Computed values

With r2SCAN+rVV10, we obtain for Cmcm NaAlF4(010) on Fm-3m SrO(100) a work of separation of 0.709 J m-2, a minimum atom–atom distance between film and substrate of 2.40 angstrom and an interfacial dipole energy of 0.0415 eV.
When SiTe (amorphous) is measured, the optical gap is 1.24 eV (mobility edge to mobility edge transition, pump-probe reflectivity). Calculations on SiTe (R3m) with HSE06 yield a calculated energy band gap of 0.1 eV.
With r2SCAN+rVV10 with HSE06 band edges, we obtain for a Cmcm TaB(111) contact on P-3m1 Pr2O2S(0001), coincidence cell 2 (remark: this method failed a lab check: a barrier's change between two metals on one substrate; 4f levels left out) an n-type SBH of 0.938 eV and a p-type SBH of 2.94 eV.
Calculations on the F-43m AlP(100)/Pnma CuSbS2(001) heterojunction with r2SCAN+rVV10 with HSE06 band edges yield a valence band step from the substrate to the film of -0.232 eV and a conduction band step from the substrate to the film of 0.393 eV.
With r2SCAN+rVV10, we obtain for a film of Pm-3m K3AuO(110) on P-4m2 AlInAs2(100) [zincblende (110)] a work of separation of 0.317 J m-2, a minimum atom–atom distance between film and substrate of 3.27 angstrom and an interfacial dipole energy of -2.54 eV.
With r2SCAN+rVV10 with HSE06 band edges, we obtain for an I41md TaAs(103) contact on Ia-3 Gd2O3(110) (remark: this method failed a lab check: a barrier's change between two metals on one substrate; 4f levels left out) an n-type SBH of 1.89 eV and a p-type SBH of 3.50 eV.
Calculations on Cr(110)/Bi2Se3 monolayer with r2SCAN+rVV10 (remark: the sheet didn't stay whole) yield a work of adhesion W_adh for rigid separation of 4.83 J m-2, a sheet-to-surface distance of 1.88 angstrom, a work function Φ of the contact of 4.94 eV and a vacuum level with the sheet relative to that without it of 0.0288 eV.
Calculations on luzonite Ga3AlAs4 (P-43m) with r2SCAN yield a mean atomic volume of 23 Å³ per atom.
Calculations on Pd3Ta on amorphous ZrO2 with r2SCAN with HSE06 band edges (remark: a learned potential made the glass; doubtful) yield a p-type SBH of 3.54 eV.
Calculations on the P3121 BeF2(10-11)/F-43m AlAs(110) heterojunction with r2SCAN+rVV10 with HSE06 band edges yield a valence band step from the substrate to the film of -6.40 eV and a conduction band step from the substrate to the film of 2.68 eV.
With r2SCAN+rVV10, we obtain for a film of P3121 Te(10-10) on Cmce Ba2PdF6(100) a work of separation of 0.245 J m-2, a minimum atom–atom distance between film and substrate of 2.75 angstrom and an interfacial dipole energy of -0.0416 eV.
With r2SCAN+rVV10 with HSE06 band edges, we obtain for the I41/amd HfSiO4(101)/F-43m BP(110) heterojunction a valence band step from the substrate to the film of -3.52 eV and a conduction band step from the substrate to the film of 1.82 eV.
When CaSc2O4 (Pnma) is measured, the volume is 12.20 Å³/atom (diffraction). With r2SCAN, we obtain for CaSc2O4 (calcium scandate) (Pnma) a mean atomic volume of 12 Å³ per atom.
With r2SCAN+rVV10 with HSE06 band edges, we obtain for the R-3m KYS2(10-14)/Fd-3m Ge(110) heterojunction a valence band step from the substrate to the film of -2.18 eV and a conduction band step from the substrate to the film of 0.402 eV.
Calculations on a film of R-3c PrAlO3(01-12) on P63mc ZnO(11-20) with r2SCAN+rVV10 yield a minimum atom–atom distance between film and substrate of 1.88 angstrom.
Calculations on the P-3m1 CaCd2As2(0001)/P63/mmc MoS2(0001) heterojunction with r2SCAN+rVV10 with HSE06 band edges yield a valence band step from the substrate to the film of 1.05 eV and a conduction band step from the substrate to the film of 0.506 eV.
With r2SCAN+rVV10, we obtain for Im-3m Ta(110) on P-421m BaTe3(100) a minimum atom–atom distance between film and substrate of 2.72 angstrom and an interfacial dipole energy of -0.451 eV.
Calculations on Pm-3m PbTiO3(100) on Cmc21 Sr2Nb2O7(010), fit 2 with r2SCAN+rVV10 yield a work of separation of 1.28 J m-2, a minimum atom–atom distance between film and substrate of 2.05 angstrom and an interfacial dipole energy of 0.320 eV.
With r2SCAN+rVV10, we obtain for Cmcm SrSn(001) on I-42m NiSi3P4(101) a minimum atom–atom distance between film and substrate of 2.54 angstrom and an interfacial dipole energy of -2.06 eV.
Calculations on an Im-3m Ta(110) contact on R-3m Ba3V2O8(01-12) with r2SCAN+rVV10 with HSE06 band edges (remark: this method failed a lab check: a barrier's change between two metals on one substrate) yield an n-type SBH of 0.868 eV and a p-type SBH of 4.47 eV.
Calculations on the P4/nmm Ba2OTe(001)/Fm-3m HoN(100) heterojunction, coincidence cell 2 with r2SCAN+rVV10 with HSE06 band edges (remark: 4f levels left out) yield a valence band step from the substrate to the film of -0.819 eV and a conduction band step from the substrate to the film of 0.767 eV.
With r2SCAN+rVV10, we obtain for Fm-3m TiN(100) on Pnma BaBr2(100) (remark: this method failed a lab check: work of separation) a work of separation of 0.349 J m-2.
With r2SCAN+rVV10 with HSE06 band edges, we obtain for the Fmmm Cs2P3(111)/P63mc BeO(10-10) heterojunction a valence band step from the substrate to the film of 4.84 eV and a conduction band step from the substrate to the film of -3.37 eV.
Calculations on the Fm-3m GeTe(100)/Cmme Pb2OClF(010) heterojunction with r2SCAN+rVV10 with HSE06 band edges yield a valence band step from the substrate to the film of 2.71 eV and a conduction band step from the substrate to the film of -0.344 eV.
With r2SCAN+rVV10 with HSE06 band edges, we obtain for a Fm-3m Ir(100) contact on P4/nmm BaZrN2(001) (remark: this method failed a lab check: a barrier's change between two metals on one substrate) an n-type SBH of 0.787 eV and a p-type SBH of 1.20 eV.
Calculations on Fm-3m TiN(100) on Fd-3m CoAl2O4(100) with r2SCAN+rVV10 with HSE06 band edges (remark: this method failed a lab check: a barrier's change between two metals on one substrate) yield an n-type SBH of 2.24 eV and a p-type SBH of 2.85 eV.
Calculations on the TeO2(101) (paratellurite type)–Cu3Au(111) interface with r2SCAN+rVV10 with HSE06 band edges yield an n-type SBH of 1.52 eV.
Calculations on a film of R-3m SnSb2Te4(0001) on Fd-3m Si(111), coincidence cell 2 with r2SCAN+rVV10 yield a minimum atom–atom distance between film and substrate of 2.61 angstrom.
Calculations on P-4m2 AlInAs2(100) [zincblende (110)] on P63/mmc MoTe2(0001), fit 2 with r2SCAN+rVV10 yield a work of separation of 0.252 J m-2, a minimum atom–atom distance between film and substrate of 3.48 angstrom and an interfacial dipole energy of 0.0805 eV.
With r2SCAN+rVV10 with HSE06 band edges, we obtain for R-3m NaScO2(10-14) on F-43m InAs(110) a valence band step from the substrate to the film of -2.01 eV and a conduction band step from the substrate to the film of 3.48 eV.
With r2SCAN+U, we obtain for NiGeTeO6 (P312) a mean atomic volume of 11 Å³ per atom.
With HSE06+SOC, we obtain for the In0.125Al0.8125Ga0.0625As/GaAs interface, coherently strained to (001)-oriented GaAs a conduction band step from the first layer to the second layer of -0.172 eV, a valence band step from the second layer to the first layer of -0.401 eV, a calculated energy gap of the first layer of 1.88 eV and a calculated energy gap of the second layer of 1.30 eV.